First-principles data

When SiO$_{2}$(100) (space group Pna2$_{1}$, No. 33) (10.2 Å thick film) is calculated with r2SCAN meta-GGA, the calculated smallest direct gap is 2.851 eV. In the lab, bulk SiO2 (P42/mnm) shows an optical gap of 8.75 eV (single crystal, 290 K, optical absorption threshold).

When InGa3N4 (space group Cm) is calculated with r2SCAN+D3(BJ), the calculated smallest direct gap is 1.477 eV. Experiment gives InGa3N4 (alloy, P63mc) a band gap of 2.55 eV (film, 105 nm, 295 K, optical transmission).

When Cd$_{4}$HgTe$_{5}$(100) (space group Imm2, No. 44) (4.6 Å thick film) is calculated with r2SCAN meta-GGA, the calculated smallest direct gap is 2.176 eV. In the lab, bulk Cd4HgTe5 (alloy, F-43m) shows a band gap of 1.05 eV (300 K, optical transmission).

When BiSeI(010) (space group Pnma, No. 62) (8.4 Å thick film) is calculated with DFT (PBE), the calculated smallest direct gap is 1.954 eV. Measurements on BiSeI (Pnma) find a smallest direct gap of 1.39 eV (film, room-temperature photoluminescence peak).

We ran HSE06@PBE on Li2GaAlO4 (space group C2/m) and found that its calculated smallest direct gap is 6.461 eV.

We ran DFT-LDA on a two-dimensional structure of Ti$_{2}$S$_{3}$Se (space group Cm, No. 8) (1L) and found that its calculated smallest direct gap is 0.327 eV.

We ran DFT (PBEsol) on ZnSiN$_{2}$(11$\bar{2}$0) (space group P3m1, No. 156) (13.8 Å thick film) and found that its calculated smallest direct gap is 0.906 eV.

When a (001) film of CaBr2 (about 11 Å thick) is calculated with HSE06 hybrid DFT, the calculated smallest direct gap is 5.226 eV.